DFT results

At the SevenNet-0 (machine-learned potential) level, Ba2CuAuO4 [P4/mmm] (-1% biaxial strain in the (100) plane) shows a wavenumber of the lowest-lying optical phonon at the Brillouin zone centre (negative if imaginary) of 57.54 cm^-1. At the DFT-PBEsol level, lithium hexahydridoplatinate(IV) [Fm-3m] (+1.2% biaxial strain in the (001) plane) shows a strain energy per atom of 0.399 meV atom⁻¹ and a mean biaxial stress (tension positive) of 0.828 GPa. According to DFT-PBEsol, FeIr3 [P4/mmm] (+2.4% biaxial strain in the (110) plane) has an atomic volume of 13.9 A^3/atom. At the DFT (r2SCAN) level, HfRhPdSn [F-43m] (remark: without LO-TO splitting) shows a maximum zone-center phonon frequency (no LO-TO splitting) of 154 cm^-1. At the DFT (LDA) level, antiperovskite Ca3PbO [Pm-3m] shows a calculated electronic band gap of 0.00 eV. According to HSEsol, SrBePH [P3m1] has a calculated minimum vertical band gap of 3.059 eV. At the SCAN0 level, high-pressure clinoenstatite (MgSiO3) [C2/c] (-0.75% biaxial strain in the (001) plane) shows a calculated minimum vertical band gap of 7.997 eV. Experiment gives unstrained MgSiO3 (enstatite, Pbca) a band gap of 8.8 eV (300 K, normal-incidence specular reflectance). According to hybrid DFT (HSE06), YTlSSe [P-6m2] (-2.4% uniaxial strain along [0001]) has a calculated electronic band gap of 1.77 eV. At the DFT-PBEsol level, chalcopyrite CuBTe2 (remark: doubtful) shows a mean high-frequency relative permittivity of 12.41 and a direction-averaged n(0) of 3.523. At the DFT-PBEsol level, titanium(II) oxide [P-62m] (-0.8% biaxial strain in the (10-10) plane) (remark: without LO-TO splitting) shows a maximum zone-center phonon frequency (no LO-TO splitting) of 597 cm^-1. At the hybrid DFT (HSE06) level, C5Ge3Si2 [R3m] shows a formation enthalpy of 0.58 eV per atom. According to r2SCAN+D3(BJ), BaOBr [C2/m] (remark: doubtful: two programs disagree under rVV10) has an average electron effective mass of 1.13 m_0. At the MACE-MPA-0 (machine-learned potential) level, α-Sn [Fd-3m] (+1.2% biaxial strain in the (001) plane) shows a strain energy per atom of 1.292 meV atom⁻¹ and a mean biaxial stress (tension positive) of 0.475 GPa. At the DFT-PBEsol level, cerium oxytelluride [P-3m1] shows a formation enthalpy of -2.77 eV per atom. According to PET-OMat-S (machine-learned potential), LaPd2Al [R-3m] has a wavenumber of the lowest-lying optical phonon at the Brillouin zone centre (negative if imaginary) of 89.74 cm^-1. According to hybrid DFT (HSE06), Be3N2 [P63/mmc] (+1.2% biaxial strain in the (0001) plane) has a (0001) out-of-plane strain of -0.410 %. According to DFT-PBEsol, NaRhSe2 [R3m] has an average electron effective mass of 0.24 m_0. According to DFT (r2SCAN), L12 PtPd3 (-1% biaxial strain in the (001) plane) (remark: doubtful) has a mean Fermi speed of 2.615 10⁵ m/s. According to DFT-PBEsol, AgCuIn2Bi2 [F222] has an electronic DOS in a window of about ±0.2 eV centered on the Fermi energy of 0.381 states/eV per atom. According to rVV10, Bi3S3O2 [I4/mmm] has an atomic volume of 21.6 A^3/atom. Experiment gives it a volume of 20.31 Å³/atom (diffraction). At the r2SCAN+SOC level, CaIrGe3 [I4mm] shows an atomic volume of 19.5 A^3/atom. According to hybrid DFT (HSE06), MnNiCu [I4mm] has a spin polarization near EF of -23.81 % and a maximum spin magnetic moment on a single atom of 4.162 Bohr magnetons. At the rev-vdW-DF2 level, LuNbGe4 [Amm2] (on the lattice of LuHfGe4) shows an electronic DOS in a window of about ±0.2 eV centered on the Fermi energy of 0.315 states/eV per atom. According to M06-2X, KBaSeCl [P4/mmm] has a calculated minimum vertical band gap of 5.315 eV.